Calculated properties

diamond-cubic germanium (Fd-3m), neutral interstitial H, supercell of 32 atoms; optB88-vdW; density of states within about 0.4 eV of the Fermi level: 0.130 states/eV per atom
W3Mo2 (C2/m), (001) slab, 10.0 Å thin film; DFT-PBEsol; work function: 3.94 eV
Si3CGe2 (Cm), neutral antisite C on the Ge sublattice, supercell size: 30 atoms, reference: pure elements; DFT (LDA) (remark: doubtful: it includes the strain energy of another functional's geometry); defect formation energy: 1.89 eV
InAlPAs (P3m1); DFT-PBEsol; bulk modulus: 69 GPa
GeSiN2O (P1), Sb substituting for Ge, 1 in 7; DFT-r2SCAN; lattice constant a: 2.997 Å; lattice constant b: 4.791 Å; lattice constant c: 5.288 Å; mean distance from the doped site to its 4 nearest neighbours: 2.043 Å; change in volume per atom: 2.155 %
alpha-trimagnesium dibismuthide, (11-20) slab, 7.1 Å thin film; DFT-PBE; mean distance to the nearest neighbour: 2.958 Å; distance between the film's outermost nuclei: 5.186 Å; shortest distance between two atoms: 2.925 Å
InGa2P3 (Imm2), (010) slab, 11.8 Å thin film; PET-MAD-S 1.6 (machine-learned potential); surface energy: 0.83 J/m²
Rb4Au7Sn2 (R-3m), K substituting for Rb (17-fold site), 1 in 8; DFT-PBE; density of states within about 0.4 eV of the Fermi level: 0.265 states/eV per atom
MgSnGeO5 (Amm2); DFT-r2SCAN; calculated band gap: 2.63 eV
MoSSe (Pm), Sb incorporated on the Se sublattice (site 2 of 4), substitution level 1/8; DFT (LDA); substitution energy: 1.96 eV
NiAgIn3 (P3m1), (11-20) slab, 9.3 Å thin film; DFT (LDA); density of states within about 0.2 eV of the Fermi level: 0.470 states/eV per atom
HfRu, (110)-cut slab, roughly 9 Å in thickness, outermost Hf sites occupied by Al; DFT-PBE; density of states within about 0.2 eV of the Fermi level: 0.566 states/eV per atom
PtTe (R-3m), two-dimensional structure, 2L; rev-vdW-DF2; mean distance to the nearest neighbour: 2.620 Å; height between the outermost atoms: 10.77 Å; mean spacing of the layers: 6.747 Å
Al2PAs (R3m), (11-20) slab, 7.9 Å thin film; DFT-PBE; mean distance to the nearest neighbour: 2.388 Å; distance between the film's outermost nuclei: 6.621 Å; shortest distance between two atoms: 2.333 Å
NaZnAs (P4/nmm), Ga incorporated on the Zn sublattice, substitution level 1/8; DFT (LDA) (remark: doubtful: it includes the strain energy of another functional's geometry); substitution energy: 0.58 eV
CdZnSSe (R3m), (11-20) slab, 4.1 Å thin film; PBE0@PBE; calculated smallest direct gap: 3.941 eV [lab value: Cd0.5Zn0.5S0.5Se0.5 (wurtzite, P63mc): band gap = 2.43 eV (film, 300 K, optical transmission)]